PBE gives the tin sulfide SnS$_{2}$ in Pa$\bar{3}$, cubic (remark: without LO-TO splitting) an ω$_{max}$(Γ) of 296 cm^-1. In the lab, SnS2 (P-3m1) shows a highest zone-centre phonon of 339 cm⁻¹ (single crystal, room-temperature far-infrared reflectivity). PBE+D3(BJ) gives Ga$_{4}$Te$_{2}$SeS in P3m1, trigonal (remark: without LO-TO splitting) an ω$_{max}$(Γ) of 294 cm^-1. PBEsol predicts that intermetallic ZrNi$_{3}$ in Pm$\bar{3}$m, cubic (remark: without LO-TO splitting) has an ω$_{max}$(Γ) of 251 cm^-1. PBEsol gives GaAlNAs in P3m1, trigonal (constrained to the GaAlNP lattice) (remark: doubtful: differences from other cells or methods may come from unequal k-meshes, smearings or other settings; without LO-TO splitting) an ω$_{max}$(Γ) of 571 cm^-1. PET-OMat-S+D3(BJ) (machine-learned potential) predicts that Mo$_{4}$SSe$_{4}$Te$_{3}$ in P3m1, trigonal (under biaxial strain of +3% in the (0001) plane) (remark: without LO-TO splitting) has an ω$_{max}$(Γ) of 394 cm^-1. SevenNet-0 (machine-learned potential) predicts that tetragonal CaMnNiP2 in I-4m2 (remark: doubtful: it relaxed to a cell whose proportions differ from the given one's by over 8%; without LO-TO splitting) has an ω$_{max}$(Γ) of 352 cm^-1. PBE gives zinc-blende BeS in F-43m (remark: without LO-TO splitting) an ω$_{max}$(Γ) of 556 cm^-1. r2SCAN gives W2Nb3 in Fmmm (remark: without LO-TO splitting) an ω$_{max}$(Γ) of 213 cm^-1.